Calculated properties

[r²SCAN] Ag1 Bi5 La6 [C2/m]: calculated electronic band gap = 0.00 eV
[GW (G0W0@HSE06)] β-BaZn2As2 [I4/mmm], start: HSE06: calculated electronic band gap = 0.59 eV; vs measured: band gap 0.23 eV (tetragonal ThCr2Si2-type (beta), ceramic, four-probe dc conductivity)
[r²SCAN] B2 Fe5 Ga1 [I4/mcm]: calculated electronic band gap = 0.00 eV
[HSE] Ni2 O7 Sc2 [Fd-3m]: calculated electronic band gap = 2.00 eV
[r2SCAN+U] La3 O7 W1 [P2_1/m]: calculated electronic band gap = 1.50 eV
[r²SCAN] HfRh3B [Pm-3m]: calculated electronic band gap = 0.00 eV
[HSE] Be1 Ca5 Mg1 Mn11 P12 [P1]: calculated electronic band gap = 1.40 eV
[r2SCANh] Hf1 N32 Os1 Sr24 W6 [P1]: calculated electronic band gap = 1.23 eV
[HSE] O5 Se1 Te1 [P-1]: calculated electronic band gap = 3.17 eV
[rev-vdW-DF2] As1 Cs3 Ge1 Li2 P2 [C2/m]: calculated electronic band gap = 1.04 eV
[r²SCAN] Al32 Co15 Zr12 [R3m]: calculated electronic band gap = 0.00 eV
[HSE] O12 Te2 Ti3 [P321]: calculated electronic band gap = 3.70 eV
[HSE] gudmundite (FeSbS): calculated electronic band gap = 1.35 eV
[r²SCAN] HfTaC [Pnma]: calculated electronic band gap = 0.00 eV
[HSE] Cr1 O3 Rh1 [R-3]: calculated electronic band gap = 3.45 eV
[HSE] Ba12Lu23AgO48 [Pm]: calculated electronic band gap = 1.56 eV
[r2SCANh] Ag1 Al6 Ga1 In8 O24 [P3m1]: calculated electronic band gap = 1.87 eV
[HSE] CuGaO2 [Pna21]: calculated electronic band gap = 1.42 eV; vs measured: optical gap 1.47 eV (at an unstated temperature, by diffuse reflectance, on a powder)
[DD-RSH-CAM] Be7 O6 S1 [R3]: calculated electronic band gap = 8.08 eV
[HSE] Al2 Li8 S16 Sb1 V1 Zn4 [P2]: calculated electronic band gap = 2.27 eV
[r²SCAN] B1 Ga3 Nb2 Zr3 [P6_3/mcm]: calculated electronic band gap = 0.00 eV
[r2SCAN+rVV10] Bi1 La3 O4 S2 [P3m1]: calculated electronic band gap = 3.17 eV
[r²SCAN] bismuth uranate [P-3m1]: calculated electronic band gap = 1.61 eV
[r2SCANh] LiAc2AgO4 [P4/mmm]: calculated electronic band gap = 1.97 eV
[HSE] lanthanum oxide bromide [P4/nmm]: calculated electronic band gap = 5.30 eV; vs measured: band gap 5.35 eV (powder, diffuse reflectance)
[DD-r2SCANH with spin-orbit coupling] Ba1 Ca2 N6 Si2 Sr2 [C2/c]: calculated electronic band gap = 3.40 eV
[HSE] Al2 As1 Sb1 [I-42d]: calculated electronic band gap = 1.83 eV
[r²SCAN] Nd6 O7 Se2 [P-3m1] (remark: 4f levels left out): calculated electronic band gap = 2.49 eV
[G0W0 with spin-orbit coupling] silicon(IV) selenide [I-42d]: calculated electronic band gap = 3.84 eV; vs measured: SiSe2 (phase not stated): band gap 2.4 eV
[r²SCAN] tribarium tungstate [Cc]: calculated electronic band gap = 3.21 eV
[r2SCAN+rVV10] Cs3(PF6)Te [P4/mbm]: calculated electronic band gap = 1.96 eV
[r²SCAN] Al6 Fe4 Ga1 [I4mm], NM calculation: calculated electronic band gap = 0.00 eV